Calculated properties

HSE06 hybrid DFT run on Ni3Pb (P6_3/mmc, #194) finished: C33 = 272.2 GPa, C44 = 45.05 GPa, VRH Poisson's ratio = 0.336, isotropic aggregate VP = 4.458 km s⁻¹, speed of sound (shear waves, polycrystal) = 2.217 km s⁻¹, Debye temperature (elastic) = 313.2 K
HSE06 hybrid DFT run on Ge4SiC3 (P3m1) finished: mean atomic volume = 14.8 Å³ per atom
HSE06 hybrid DFT run on MgCuAl (Imma, #74), at p = 10 GPa finished: mean atomic volume = 14.4 Å³ per atom
WC run on beta-molybdenum diboride, at p = 10 GPa finished: DOS near EF (about ±0.2 eV) = 0.304 states/eV per atom
G0W0+BSE run on pyrite-type zinc peroxide, biaxially strained by -0.5% in the (110) plane finished: EB of the lowest-lying direct exciton = 1.239 eV, refractive index n at 589 nm with electron-hole interaction = 1.831
PET-MAD-S 1.6 (machine-learned potential) run on Pb3Ge2Si (Imm2, #44) finished: lowest Γ-point phonon frequency excluding acoustic modes (imaginary reported as negative) = 41.24 1/cm
HSE12 run on Cs2RbIrCl6 (Fm-3m, #225) finished: calculated Eg (direct) = 4.133 eV
rSCAN run on B5N3P2 (Imm2, #44) finished: median energy of optical excitations = 8.117 eV
optB88-vdW run on Zr2VN (Immm, #71) finished: calculated band gap = 0.00 eV
GGA-PBEsol run on BaCa4Bi2O2 (Pmm2, #25) (remark: doubtful: the cell and its end members may not have kept one structure) finished: enthalpy of mixing ΔH_mix from the P4/mmm end members Ba5Bi2O2 and Ca5Bi2O2 = 47.95 meV atom⁻¹
DSH run on CsLaTe2 (R3m, #160), +2.4% [11-20] uniaxial strain finished: calculated band gap = 2.83 eV
TASK run on MgHgS2 (P-4m2) finished: electron band mass = 0.26 m₀
RPA@r2SCAN run on TiWB2 (Amm2) finished: formation energy per atom = -0.78 eV atom⁻¹
SOGGA run on Bi3SbS4O4 (Amm2, #38) finished: mean atomic volume = 17.9 Å³ per atom
GGA-PBEsol run on Be3CdZn2Se6 (P3m1) finished: bulk modulus B = 67 GPa
MACE-MPA-0 (machine-learned potential) run on InGa2BAs4 (Pmm2) finished: bulk modulus B = 67 GPa
GGA-PBEsol run on LiMgPtAs (F-43m, #216) finished: bulk modulus B = 99 GPa
GGA-PBEsol run on MgZrPdGa (F-43m) finished: DOS near EF (about ±0.2 eV) = 0.404 states/eV per atom, average band velocity magnitude at EF = 5.582 10⁵ m/s, Hill shear modulus = 36.83 GPa, modulus of elasticity (Hill average) = 99.78 GPa, C11 = 136.0 GPa, C12 = 103.6 GPa
GGA-PBEsol run on chalcopyrite zinc tin arsenide finished: lowest Γ-point phonon frequency excluding acoustic modes (imaginary reported as negative) = 59.17 1/cm
SCAN run on Sr2LaAl9 (R-3m, #166) finished: DOS near EF (about ±0.4 eV) = 0.438 states/eV per atom
r2SCAN meta-GGA run on Y2AgSn (Fm-3m) finished: ρ(300 K) = 77.2 μΩ-cm
PBEsol+SOC run on TiMnAu4 (C2/m, #12) finished: total magnetic moment per atom = 0.72 Bohr magnetons per atom
GGA-PBEsol run on cesium bismuth bromide perovskite, biaxially strained by -3% in the (0001) plane finished: calculated band gap = 2.42 eV; vs lab value: unstrained Cs3Bi2Br9 (layered vacancy-ordered perovskite, P-3m1): optical gap = 2.46 eV (powder, UV-vis reflectance)
r2SCAN meta-GGA run on Ti5Ta (P-1, #2) finished: formation energy per atom = 0.08 eV atom⁻¹
PET-MAD-S 1.6 (machine-learned potential) run on AgAl2S3I (Cm, #8) finished: bulk modulus B = 40 GPa
GGA-PBEsol run on TiMoAl4 (Amm2, #38) finished: lowest Γ-point phonon frequency excluding acoustic modes (imaginary reported as negative) = 176.8 1/cm
r2SCAN meta-GGA run on HfNiP (P-6m2, #187), biaxially strained by +1.2% in the (0001) plane (remark: without LO-TO splitting) finished: highest Γ-point phonon frequency = 421 1/cm
HSE06 hybrid DFT run on MgScGa2 (P4/mmm, #123) finished: mean atomic volume = 18.1 Å³ per atom
MACE-MPA-0 (machine-learned potential) run on VFe2 (Immm, #71) finished: lowest Γ-point phonon frequency excluding acoustic modes (imaginary reported as negative) = 156.9 1/cm
HSE06 hybrid DFT run on AlGa3P3Sb (P3m1, #156) (remark: doubtful: it includes the strain energy of another functional's geometry) finished: formation energy per atom = -0.43 eV atom⁻¹
GGA-PBEsol run on Al7PAs4Sb2 (R3m, #160) (remark: doubtful) finished: average high-frequency dielectric constant = 10.18, direction-averaged lattice contribution to the thermal conductivity at 300 K = 25.17 W m⁻¹ K⁻¹, κ_lat ⊥ c at 300 K = 29.80 W m⁻¹ K⁻¹, c-axis phonon thermal conductivity κph at T = 300 K = 15.93 W m⁻¹ K⁻¹, mean phonon thermal conductivity κph at 300 K, excluding phonon-isotope scattering = 25.37 W m⁻¹ K⁻¹, polarization-averaged long-wavelength refractive index = 3.190
GGA-PBEsol run on In4AlPAs4 (Imm2, #44), +3% strain along the [100] axis, no transverse cell relaxation finished: strain energy = 7.584 meV atom⁻¹, σ (uniaxial, tension positive) = 2.967 GPa